{"formula": "InSbO3", "sg": "R-3, rhombohedral", "xc": "rev-vdW-DF2", "energy of formation [eV/atom]": -1.49}
{"formula": "MnMoN2", "sg": "P63/mmc", "xc": "r2SCAN meta-GGA", "energy of formation [eV/atom]": -0.65}
{"formula": "27H-silicon carbide", "sg": "P3m1, trigonal", "xc": "r2SCAN meta-GGA", "energy of formation [eV/atom]": -0.27, "expt.": "SiC (cubic, beta, F-43m): formation enthalpy = -65.3 kJ/mol (298.15 K)"}
{"formula": "KPtVO4", "sg": "C2/m", "xc": "r²SCAN+rVV10", "energy of formation [eV/atom]": -1.91}
{"formula": "CdZn3Sn4N8", "sg": "P-4", "xc": "r2SCAN meta-GGA", "energy of formation [eV/atom]": -0.02}
{"formula": "CaZn2N2", "sg": "P-3m1, trigonal", "xc": "r2SCAN meta-GGA", "energy of formation [eV/atom]": -0.55}
{"formula": "GeSiS3", "sg": "P2_1/c, monoclinic", "xc": "r2SCAN meta-GGA", "energy of formation [eV/atom]": -0.52}
{"formula": "Nd3Ni6Si2", "sg": "Im-3m, cubic", "xc": "r2SCAN meta-GGA", "energy of formation [eV/atom]": -0.52}
{"formula": "ZrGe3", "sg": "Cmcm, orthorhombic", "xc": "r2SCAN meta-GGA", "energy of formation [eV/atom]": -0.37}
{"formula": "Ba2Ca2Ni13", "sg": "R-3m, rhombohedral", "xc": "r2SCAN meta-GGA", "energy of formation [eV/atom]": -0.03}
{"formula": "UB2O6", "sg": "C2/c", "xc": "r²SCAN+rVV10", "energy of formation [eV/atom]": -2.89, "expt.": "formation enthalpy = -2543 kJ/mol (298.15 K, reaction calorimetry)"}
{"formula": "L21 Ru2TaAl", "xc": "r2SCAN meta-GGA", "energy of formation [eV/atom]": -0.83}
{"formula": "(As4S6)(S8)3", "sg": "P1, triclinic", "xc": "r²SCAN+D4", "energy of formation [eV/atom]": -0.01}
{"formula": "PbLaBi10OSe8", "sg": "Cm, monoclinic", "xc": "r²SCAN+rVV10", "energy of formation [eV/atom]": -0.62}
{"formula": "Fe3Co", "sg": "P4/mmm, tetragonal", "xc": "r2SCAN meta-GGA", "energy of formation [eV/atom]": -0.13}
{"formula": "Sb2Po3", "sg": "R-3m, rhombohedral", "xc": "r²SCAN+D4", "energy of formation [eV/atom]": -0.04}